1T-HfSe2 (P-3m1), sheet, 2 layers | LDA+SOC | calculated band-gap energy 0.23 eV; vs expt.: bulk HfSe2 (P-3m1): band gap = 1.13 eV
MnO2, (100) surface slab, approximately 9 Å thick, with Se on the outermost O sites | r²SCAN | calculated band-gap energy 0.00 eV
WPtNi (Imm2) | DFT-LDA | calculated band-gap energy 0.00 eV
NaAlSi (P4/nmm) | RPBE+D3 | calculated band-gap energy 0.00 eV; vs expt.: band gap = 0 eV (a metal, no gap)
VRuNb2O8 (Immm) | optB88-vdW (remark: doubtful) | calculated band-gap energy 0.00 eV
BaPSe3(010) (P2_1/c), slab thickness = 16.3 Å | HSE | calculated band-gap energy 0.00 eV
cubic InN | HSE | calculated band-gap energy 0.53 eV; vs expt.: band gap = 0.61 eV (zincblende, direct)
InGaO3(0001) (R-3), slab thickness = 4.7 Å | HSE06@PBE | calculated band-gap energy 2.98 eV; vs expt.: bulk InGaO3 (β-Ga2O3 type, C2/m): band gap = 3.3 eV (approximate)
KNa2Cl3(010) (Immm), slab thickness = 14.8 Å | r2SCAN+D3(BJ) | calculated band-gap energy 5.78 eV
TiSb2(101) (I4/mcm), slab thickness = 10.8 Å | GGA-PBEsol | calculated band-gap energy 0.00 eV
gamma-SnF2 (P41212), (001) surface, 10.3 Å film | GGA-PBEsol | calculated band-gap energy 2.84 eV
SrPbCl4, (11-20) surface slab, thickness ≈ 8 Å, indexed as {110} in the underlying cubic cell, Hg substituted for the outermost Pb | PBE0@PBE | calculated band-gap energy 4.27 eV
YInSi2O7 (C2) | HSE06@PBE | calculated band-gap energy 5.48 eV
Sc2TaNbO8 (P2) | HSEsol | calculated band-gap energy 5.22 eV
Bi4S3Te3 (C2/m), sheet, 1 layer | r2SCAN+D4 | calculated band-gap energy 1.29 eV; vs expt.: bulk Bi2Te1.5S1.5 (alloy, R-3m): band gap = 0.2 eV (ARPES at 10-80 K)
GaN(10-10), slab thickness = 13.8 Å | HSE06@PBE | calculated band-gap energy 2.88 eV; vs expt.: bulk GaN (wurtzite, P63mc): band gap = 3.5 eV